DFT results

Crystal, Space group, Theory, Atomic volume [Å3/atom], experimental value
tetragonal Al1 Fe2 Ga1 Ir2 Mn2, "P-4m2, tetragonal", OFR2, 13.0, -
trigonal Al2 Cu3 Ga1 Te6, "P31m, trigonal", PET-OMat-S (machine-learned potential), 28.3, -
tetragonal dicobalt boride, "I4/mcm, tetragonal", DFT-PBEsol, 8.4, volume 8.85 Å³/atom (diffraction)
PtNi2Cu3, Cm, DFT-PBEsol, 11.7, -